Simulation summary

formula & space group & case & functional & remark & result & experiment \\
\hline
hexagonal intermetallic CaCo₅ & P6/mmm, hexagonal & strained +2.4% in shear between [112̄0] and [11̄00] & PBEsol+DMFT & - & largest lasting magnetic moment of any d shell in the paramagnetic regime 0.928 μB; largest instantaneous d-shell magnetic moment 1.597 μB; QP mass enhancement 2.633 & - \\
FeSi2 & Fm-3m & +1.5% biaxial strain in the (111) plane & PBEsol & - & atomic volume 13.0 Å^3/atom & unstrained FeSi2 (P4/mmm): volume = 12.88 Å³/atom (diffraction) \\
hexagonal Fe₆AlGe (iron aluminum germanide) & P6̄m2, hexagonal & ferromagnetic configuration & optPBE-vdW & - & formation energy -0.12 eV per atom & - \\
monoclinic Ga3 Se2 Te2 & C2/m, monoclinic & - & PET-OMat-S (machine-learned potential) & - & Voigt–Reuss–Hill shear modulus 11.62 GPa; aggregate Young's modulus Y (VRH) 31.10 GPa; Poisson's ratio νH in the Hill approximation 0.338; polycrystalline longitudinal elastic wave velocity vl 2.830 km/s; speed of sound (shear waves, polycrystal) 1.399 km/s; Debye temperature (elastic) 160.2 K & - \\
tetragonal intermetallic Y₅FeAg₄ & P4/mmm, tetragonal & - & HSE06 & - & net magnetic moment μ 0.30 μ_B/atom & - \\
Sc2Te3 & Fmm2 & - & r²SCAN+D3(BJ) & - & theoretical density 5.165 g cm⁻³; mean nearest-neighbour distance 2.868 angstrom; a-axis length 4.139 angstrom; cell parameter along the b axis 20.56 angstrom; lattice parameter c 7.144 angstrom; mean distance between the scandium site and the 6 closest atoms 2.937 angstrom & Sc2Te3 (Sc2Te3 type, rhombohedral, R-3m): density = 5.26 g/cm³ (298 K) \\
PSb2Te4 & R-3m & - & rVV10 & - & atomic volume 31.2 Å^3/atom & - \\
monoclinic Ge1 S1 Sn1 Te1 & Pm, monoclinic & - & vdW-DF-C09 & - & CBM effective mass 0.28 m0 & - \\
Hf2S3Se & Cm & - & vdW-DF-C09 & doubtful: it relaxed to a cell whose proportions differ from the given one's by over 8% & formation energy -1.32 eV per atom & - \\
tetragonal intermetallic MnCu₄Hg₅ & P4/mmm, tetragonal & -1.2% (001) biaxial strain & MACE-MPA-0 (machine-learned potential) & - & atomic volume 17.1 Å^3/atom & - \\
MnAl & Pm-3m & -1.5% uniaxial strain along [111] & LDA & - & N(E) within ~0.2 eV of EF 1.109 states/eV per atom; Fermi velocity averaged over the Fermi surface 2.688 10⁵ m/s; spin polarisation in the vicinity of the Fermi level -81.95 %; largest single-site spin moment (m_max) 1.713 μB; strain energy 2.540 meV per atom; uniaxial stress σ (positive in tension) -4.723 GPa & unstrained MnAl (τ, P4/mmm): ordered moment = 1.94 μB (for Mn) \\
FeB-type MnB & - & ferromagnetic alignment & SOGGA & - & largest single-site spin moment (m_max) 1.801 μB & - \\
RbNaZnS2 & C2/c & - & AM05 & - & formation energy -1.10 eV per atom & - \\
rhombohedral intermetallic AuSnBi & R3̄m, rhombohedral & - & r²SCAN-L & - & N(E) within ~0.2 eV of EF 0.462 states/eV per atom & - \\
Ga4AlN2As3 & Imm2 & - & r2SCAN & - & calculated minimum direct energy gap 0.592 eV & - \\
hexagonal B1 Fe6 P2 & P6̄2m, hexagonal & ferromagnetic configuration & r²SCAN-L & - & calculated bandgap 0.00 eV & - \\
B2NP & Pmn21 & - & r2SCAN & - & a-axis length 2.881 angstrom; cell parameter along the b axis 5.064 angstrom; lattice parameter c 4.744 angstrom; theoretical density 3.196 g cm⁻³; mean nearest-neighbour distance 1.682 angstrom & - \\
C3Te2 & Cmce & - & HSE06+D3(BJ) & doubtful: it includes the strain energy of another functional's geometry & formation energy 1.24 eV per atom & - \\
tetragonal NaHg₂GaS₄ (sodium mercury gallium sulfide) & I4̄2m, tetragonal & +2.25% biaxial strain in (001), no Poisson relaxation & DD-r²SCANH & - & calculated minimum direct energy gap 1.637 eV & - \\
tetragonal intermetallic MnFePd₂ & I4/mmm, tetragonal & same cell size and shape as TiFePd₂ & r2SCAN & - & polycrystalline longitudinal elastic wave velocity vl 4.710 km/s; speed of sound (shear waves, polycrystal) 2.142 km/s; Debye temperature (elastic) 295.8 K & - \\
tetragonal WSe₃ (tungsten selenide) & P4/mbm, tetragonal & - & r²SCAN+rVV10 & doubtful: it includes the strain energy of another functional's geometry & formation energy 0.01 eV per atom & - \\
InGaAl2BAs5 & Cm & - & PBEsol & - & atomic volume 21.7 Å^3/atom & - \\
tetragonal intermetallic FeCoPt₆ & I4/mmm, tetragonal & - & PBEsol & - & net magnetic moment μ 0.77 μ_B/atom & - \\
CoNiAgCu & Pmm2 & +1% uniaxial strain along [001], other dimensions held & LDA & - & net magnetic moment μ 0.47 μ_B/atom & - \\
monoclinic LiLa₂NbO₆ (lithium lanthanum niobium oxide) & P2₁/c, monoclinic & - & PBEsol & - & Debye temperature (elastic) 423.8 K & - \\
tetragonal intermetallic CrRuPd₆ & P4/mmm, tetragonal & - & HSE03 & - & calculated bandgap 0.00 eV & - \\
cubic intermetallic SnFe₃ & Pm3̄m, cubic & - & LDA & - & N(E) within ~0.2 eV of EF 0.930 states/eV per atom; Fermi velocity averaged over the Fermi surface 2.156 10⁵ m/s; spin polarisation in the vicinity of the Fermi level -70.09 %; Voigt–Reuss–Hill shear modulus 67.75 GPa; aggregate Young's modulus Y (VRH) 181.9 GPa; C11 237.9 GPa & - \\
orthorhombic Zr₂Sc₄FeAs₂ (zirconium scandium iron arsenide) & Amm2, orthorhombic & - & SevenNet-0 (machine-learned potential) & doubtful: it relaxed to a cell whose proportions differ from the given one's by over 8% & lowest optical phonon frequency at Γ (imaginary shown as negative) 88.29 cm^-1 & - \\
cubic Ne & Fm3̄m, cubic & - & PET-MAD-S 1.6+D3(BJ) (machine-learned potential) & - & atomic volume 16.9 Å^3/atom & - \\
cubic intermetallic IrRhZnAl & P4̄3m, cubic & - & PBEsol & - & formation energy -0.68 eV per atom & - \\
trigonal Cd1 O6 Te1 Ti1 & P3̄1c, trigonal & - & TM & doubtful: it includes the strain energy of another functional's geometry & total energy with respect to the P312-ordered phase -0.719 meV per atom & - \\
Cs2InSb & P21/m & - & PET-OMAD-S (machine-learned potential) & - & atomic volume 46.7 Å^3/atom & - \\